formula	symmetry	case	method	remark	result	expt.
manganese chromium sulfide (MnCrS$_2$)	Pnnm	-	r2SCAN meta-GGA	-	maximum local moment m$_{max}$ 4.26 μ_B; magnetic polarization J 0.00 T; magnetic energy difference ΔE = E$_{other}$ − E$_{FM}$ (lowest-energy other order) -139 meV per magnetic atom	-
GdAu$_4$In intermetallic	F-43m	-	DFT (PBE)	-	volume per atom 21 Å^3/atom	-
Mn$_4$AsCl$_5$	P2/m	-	r2SCAN+U+rVV10	-	computed band gap 2.3 eV	-
Y3Tl	Pm-3m	-	r2SCAN meta-GGA	-	ΔE$_f$ -0.3 eV atom⁻¹	-
sodium calcium titanium oxide (Na$_3$Ca$_2$Ti$_3$O$_8$)	R-3m	-	r2SCAN meta-GGA	-	maximum local moment m$_{max}$ 0.68 μ_B; magnetic polarization J 0.00 T; magnetic energy difference ΔE = E$_{other}$ − E$_{FM}$ (lowest-energy other order) -3 meV per magnetic atom	-
PrMg$_2$PdSn intermetallic	I4/mmm	-	DFT (PBEsol)	-	volume per atom 22 Å^3/atom	-
iridium vanadium oxide (IrVO$_4$)	Cc	-	r2SCAN meta-GGA	-	density ρ 8.19 g/cm3; E$_{hull}$ (compound itself excluded from the hull) 30 meV/atom; cohesive energy per atom 5.63 eV atom⁻¹	-
potassium lithium vanadium phosphide (K$_2$LiVP$_2$)	Ibam	-	r2SCAN+rVV10	-	net spin moment 0.0 Bohr magnetons per atom	-
CdSb2O6	P-31m	-	r2SCAN+rVV10	-	shear modulus 57 GPa; modulus of elasticity 149 GPa	-
strontium hafnate (SrHfO$_3$)	Pnma	-	r2SCANh	-	computed band gap 5.7 eV	SrHfO3 (Pnma): band gap = 6.1 eV (film, spectroscopic ellipsometry)
lithium calcium rhodium boride (Li$_5$Ca$_5$Rh$_6$B$_2$)	P-6m2	-	the learned potential PET-MAD, at its own relaxed structure and not DFT's	-	equilibrium volume predicted by a machine-learned interatomic potential 18.72 Å^3/atom; formation energy from a machine learning potential at its own optimized geometries -0.361 eV atom⁻¹; MLIP energy above competing phases (MLIP-relaxed structures) 23 meV/atom	-
CoSi2O5	P21	-	r2SCAN+U	-	density ρ 3.00 g/cm3; E$_{hull}$ (compound itself excluded from the hull) 17 meV/atom	-
potassium sodium silver arsenide (KNa$_2$Ag$_3$As$_2$)	R-3m	-	r2SCAN meta-GGA	-	density ρ 4.79 g/cm3; E$_{hull}$ (compound itself excluded from the hull) -14 meV/atom; cohesive energy per atom 2.58 eV atom⁻¹	-
manganese bismuth selenide (Bi$_2$MnSe$_4$)	C2/m	-	r2SCAN+rVV10	-	net spin moment 0.0 Bohr magnetons per atom	-
Li₂TlFeO₄	I4̄2m, no. 121	-	r2SCAN meta-GGA	-	computed band gap 0.9 eV	-
GdPdGa intermetallic	Pnma	-	DFT (PBE)	-	ΔE$_f$ -0.9 eV atom⁻¹	-
RbHg$_3$ intermetallic	P6$_3$/mmc	spin-restricted	r2SCAN meta-GGA	-	ΔE$_f$ -0.2 eV atom⁻¹	-
cesium copper hydride (Cs$_2$CuH$_3$)	P6$_3$/mmc	-	HSEsol	-	ΔE$_f$ -0.2 eV atom⁻¹	-
vanadium copper silicide (VCuSi$_2$)	P4/nmm	-	r2SCAN meta-GGA	-	shear modulus 114 GPa; modulus of elasticity 279 GPa	-
yttrium tin germanide (YSnGe)	Cmcm	-	r2SCAN meta-GGA	-	volume per atom 24 Å^3/atom	-
SiAs2O5	P-421m	-	r2SCAN+rVV10	-	volume per atom 16 Å^3/atom	-
γ-indium monoselenide	-	-	vdW-DF3-opt2	-	net spin moment 0.0 Bohr magnetons per atom	-
FeVO4	C2221	-	r2SCAN+U	-	net spin moment 0.0 Bohr magnetons per atom	-
thallium copper manganese telluride (TlCuMnTe$_2$)	Cc	-	a study of an altermagnet's splitting in HSE06 (with r2SCAN's k-mesh correction)	from a coarse k-mesh	mean altermagnetic spin-splitting energy calculated with the HSE06 hybrid functional 0.044 eV	-
Ru$_2$PdPt$_6$Pb intermetallic	I4/mmm	-	r2SCAN meta-GGA	the magnetic order is undecided	maximum local moment m$_{max}$ 0.47 μ_B; magnetic polarization J 0.11 T; absolute value of the spin polarization at E$_F$ 8 %; magnetic energy difference ΔE = E$_{other}$ − E$_{FM}$ (lowest-energy other order) 0.8 meV per magnetic atom	-
CrTcF8	C2/c	-	r2SCAN meta-GGA	-	max. AM spin splitting 0.16 eV; avg. altermagnetic splitting ΔE$_{avg}$ 0.028 eV; energy of the lowest non-altermagnetic order relative to the lowest altermagnetic order 4.4 meV per magnetic atom	-
rubidium cadmium bromide (Rb$_4$CdBr$_6$)	R-3c	-	r2SCAN+rVV10	-	volume per atom 35 Å^3/atom	volume = 36.26 Å³/atom (diffraction)
TiMoBr2Cl4	C2	-	r2SCAN+U+rVV10	-	E$_{hull}$ (compound itself excluded from the hull) 18 meV/atom	-
NiAs-type CrSb	P63/mmc	-	r2SCAN meta-GGA	-	ΔE$_f$ -0.1 eV atom⁻¹	formation enthalpy = -6 kJ/mol (give or take 0.028, at 298 K, by direct synthesis calorimetry)
RbBaHfTaO$_6$	P4/nmm	-	r2SCAN meta-GGA	-	ΔE$_f$ -3.3 eV atom⁻¹	-
Ba2Au	Pnma	-	r2SCAN meta-GGA	-	density ρ 6.53 g/cm3; E$_{hull}$ (compound itself excluded from the hull) 45 meV/atom; cohesive energy per atom 3.02 eV atom⁻¹; total DOS at the Fermi energy 1.14 per eV per atom	-
barium copper iron oxide (Ba$_4$Cu$_3$FeO$_8$)	P4$_2$/mmc	-	r2SCAN+U	-	ΔE$_f$ -2.0 eV atom⁻¹	-